Computed values

According to r²SCAN+DMFT at 600 K with a fixed double counting, paramagnetic, Heusler Co2MnSb in Fm-3m has a paramagnet's gap by DMFT of 0.0 eV, a largest instantaneous local moment along one axis by DMFT of 3.70 μB and a paramagnet's largest lasting local moment along one axis by DMFT of 3.60 μB.
According to PBEsol+DMFT at 600 K with a fixed double counting, paramagnetic, Ti3GaN in Cmcm has a paramagnet's gap by DMFT of 0.0 eV, a mass enhancement by DMFT of 1.19, an electronic heat capacity coefficient γ by DMFT, per formula unit of 8.6 mJ/(mol K²), a largest instantaneous local moment along one axis by DMFT of 1.58 μB and a paramagnet's largest lasting local moment along one axis by DMFT of 0.12 μB.
At the PBEsol+DMFT at 600 K with a fixed double counting, paramagnetic level, CaNiC2 in Amm2 (double counting: fixed, bands: pbesol, kelvin: 600) shows a paramagnet's gap by DMFT of 0.0 eV, a mass enhancement by DMFT of 1.16, an electronic heat capacity coefficient γ by DMFT, per formula unit of 1.3 mJ/(mol K²), a lasting local moment by DMFT of 0.02 μB and an instantaneous local moment by DMFT of 1.006 μB.
According to PBEsol+DMFT at 600 K with a fixed double counting, paramagnetic, Mn2Al in I4/mmm has a paramagnet's gap by DMFT of 0.0 eV, a largest instantaneous local moment along one axis by DMFT of 3.08 μB and a lasting local moment by DMFT of 2.65 μB.
At the PBEsol+DMFT at 600 K with U = 7.7 eV and a fixed double counting, paramagnetic level, CoNi in R-3m (u: 7.7, double counting: fixed, bands: pbesol, kelvin: 600) shows a paramagnet's gap by DMFT of 0.0 eV, a mass enhancement by DMFT of 2.36, an electronic heat capacity coefficient γ by DMFT, per formula unit of 36.9 mJ/(mol K²), a paramagnet's largest lasting local moment along one axis by DMFT of 0.97 μB and a largest instantaneous local moment along one axis by DMFT of 1.67 μB.
At the r²SCAN+DMFT at 600 K with a fixed double counting, paramagnetic level, YZrCo6B4 in P6/mmm (double counting: fixed, bands: r2scan, kelvin: 600) shows a paramagnet's gap by DMFT of 0.0 eV, a mass enhancement by DMFT of 1.26, an electronic heat capacity coefficient γ by DMFT, per formula unit of 13.2 mJ/(mol K²), a paramagnet's largest lasting local moment along one axis by DMFT of 0.09 μB and a largest instantaneous local moment along one axis by DMFT of 1.39 μB.
When Dy2Mo2O7 (Fd-3m) is measured, the band gap is 0.17 eV (single crystal, 10 K, optical conductivity). According to PBEsol+DMFT at 600 K with J = 0.25 eV, paramagnetic, pyrochlore Dy2Mo2O7 (j: 0.25, double counting: following, bands: pbesol, kelvin: 600) (remark: 4f levels left out; 4f moments left out) has a paramagnet's gap by DMFT of 0.0 eV, a mass enhancement by DMFT of 2.36, an electronic heat capacity coefficient γ by DMFT, per formula unit of 59.9 mJ/(mol K²), a paramagnet's largest lasting local moment along one axis by DMFT of 1.18 μB and a largest instantaneous local moment along one axis by DMFT of 1.86 μB.
At the r²SCAN+DMFT at 600 K with a fixed double counting, paramagnetic level, Fe5Ga3Ge2 in Cmcm shows a paramagnet's gap by DMFT of 0.0 eV, a largest instantaneous local moment along one axis by DMFT of 2.06 μB and a paramagnet's largest lasting local moment along one axis by DMFT of 1.16 μB.
According to PBEsol+DMFT at 600 K with a fixed double counting, paramagnetic, Mn3Co4Al in I4/mmm has a paramagnet's gap by DMFT of 0.0 eV, a largest instantaneous local moment along one axis by DMFT of 3.49 μB and a paramagnet's largest lasting local moment along one axis by DMFT of 3.28 μB.
At the PBEsol+DMFT at 600 K with a fixed double counting, paramagnetic level, Mn5Co6Ga in Cmmm shows a paramagnet's gap by DMFT of 0.0 eV, a largest instantaneous local moment along one axis by DMFT of 3.50 μB and a paramagnet's largest lasting local moment along one axis by DMFT of 3.30 μB.
At the r²SCAN+DMFT at 600 K, paramagnetic level, CrZrN2 in Pnma (double counting: following, bands: r2scan, kelvin: 600) shows a paramagnet's gap by DMFT of 0.0 eV, a paramagnet's largest lasting local moment along one axis by DMFT of 1.30 μB and a largest instantaneous local moment along one axis by DMFT of 2.261 μB.
Experimentally, MnGe (P213) has a band gap of 0 eV (a metal, no gap). According to r²SCAN+DMFT at 600 K with a fixed double counting, paramagnetic, MnGe in P63/mmc has a paramagnet's gap by DMFT of 0.0 eV, a largest instantaneous local moment along one axis by DMFT of 3.15 μB and a paramagnet's largest lasting local moment along one axis by DMFT of 2.86 μB.
At the PBEsol+DMFT at 600 K with a fixed double counting, paramagnetic level, Ti3NbIn2N2 in P3m1 (double counting: fixed, bands: pbesol, kelvin: 600) shows a paramagnet's gap by DMFT of 0.0 eV, a mass enhancement by DMFT of 1.18, an electronic heat capacity coefficient γ by DMFT, per formula unit of 13.1 mJ/(mol K²), a paramagnet's largest lasting local moment along one axis by DMFT of 0.13 μB and a largest instantaneous local moment along one axis by DMFT of 1.69 μB.
At the PBEsol+DMFT at 600 K with a fixed double counting, paramagnetic level, ZrTiCu in I4mm shows a paramagnet's gap by DMFT of 0.0 eV, a mass enhancement by DMFT of 1.09, an electronic heat capacity coefficient γ by DMFT, per formula unit of 4.2 mJ/(mol K²), a largest instantaneous local moment along one axis by DMFT of 1.65 μB and a paramagnet's largest lasting local moment along one axis by DMFT of 0.10 μB.
At the r²SCAN+DMFT at 600 K with a fixed double counting, paramagnetic level, TaFeB in P-62m shows a paramagnet's gap by DMFT of 0.0 eV, a largest instantaneous local moment along one axis by DMFT of 1.71 μB and a paramagnet's largest lasting local moment along one axis by DMFT of 0.39 μB.
At the r²SCAN+DMFT at 600 K with a fixed double counting, paramagnetic level, GdCoGa5 in P4/mmm shows a paramagnet's gap by DMFT of 0.0 eV, a mass enhancement by DMFT of 1.10, an electronic heat capacity coefficient γ by DMFT, per formula unit of 4.8 mJ/(mol K²), a largest instantaneous local moment along one axis by DMFT of 1.38 μB and a paramagnet's largest lasting local moment along one axis by DMFT of 0.10 μB.
At the r²SCAN+DMFT at 600 K with a fixed double counting, paramagnetic level, GdCo4Sn6 in I-42m shows a paramagnet's gap by DMFT of 0.0 eV, a mass enhancement by DMFT of 1.30, an electronic heat capacity coefficient γ by DMFT, per formula unit of 22.9 mJ/(mol K²), a largest instantaneous local moment along one axis by DMFT of 1.36 μB and a paramagnet's largest lasting local moment along one axis by DMFT of 0.14 μB.
According to PBEsol+DMFT at 600 K with a fixed double counting, paramagnetic, MnGaAl in P4/nmm (double counting: fixed, bands: pbesol, kelvin: 600) has a paramagnet's gap by DMFT of 0.0 eV, a paramagnet's largest lasting local moment along one axis by DMFT of 2.30 μB and a largest instantaneous local moment along one axis by DMFT of 2.78 μB.
According to PBEsol+DMFT at 600 K with a fixed double counting, paramagnetic, Ti4GaC2 in R-3m (double counting: fixed, bands: pbesol, kelvin: 600) has a paramagnet's gap by DMFT of 0.0 eV, a mass enhancement by DMFT of 1.14, an electronic heat capacity coefficient γ by DMFT, per formula unit of 7.9 mJ/(mol K²), a lasting local moment by DMFT of 0.09 μB and an instantaneous local moment by DMFT of 1.568 μB.
At the r²SCAN+DMFT at 600 K with a fixed double counting, paramagnetic level, half-Heusler TiFeSb shows a paramagnet's gap by DMFT of 0.0 eV, an instantaneous local moment by DMFT of 1.873 μB and a lasting local moment by DMFT of 1.03 μB.
In experiments on SrFeO3 (Pm-3m), the band gap is 0.0 eV (film, ellipsometry). According to PBEsol+DMFT at 600 K with U = 5 eV, paramagnetic, perovskite SrFeO3 (u: 5.0, double counting: following, bands: pbesol, kelvin: 600) has a paramagnet's gap by DMFT of 0.0 eV, a paramagnet's largest lasting local moment along one axis by DMFT of 3.61 μB and a largest instantaneous local moment along one axis by DMFT of 3.78 μB.
According to r²SCAN+DMFT at 600 K with a fixed double counting, paramagnetic, BaNiGe in Pnma (double counting: fixed, bands: r2scan, kelvin: 600) has a paramagnet's gap by DMFT of 0.0 eV, a mass enhancement by DMFT of 1.16, an electronic heat capacity coefficient γ by DMFT, per formula unit of 6.0 mJ/(mol K²), a paramagnet's largest lasting local moment along one axis by DMFT of 0.07 μB and a largest instantaneous local moment along one axis by DMFT of 0.96 μB.
Measurements on V2GeN (P63/mmc) find a band gap of 0 eV (metallic, no gap). At the PBEsol+DMFT at 600 K with a fixed double counting, paramagnetic level, V2GeN in P63/mmc (double counting: fixed, bands: pbesol, kelvin: 600) shows a paramagnet's gap by DMFT of 0.0 eV, a mass enhancement by DMFT of 1.34, an electronic heat capacity coefficient γ by DMFT, per formula unit of 13.3 mJ/(mol K²), a paramagnet's largest lasting local moment along one axis by DMFT of 0.30 μB and a largest instantaneous local moment along one axis by DMFT of 1.85 μB.
According to r²SCAN+DMFT at 600 K with J = 0.52 eV and a fixed double counting, paramagnetic, MnFeAl in P63/mmc (j: 0.52, double counting: fixed, bands: r2scan, kelvin: 600) has a paramagnet's gap by DMFT of 0.0 eV, a paramagnet's largest lasting local moment along one axis by DMFT of 1.94 μB and a largest instantaneous local moment along one axis by DMFT of 2.56 μB.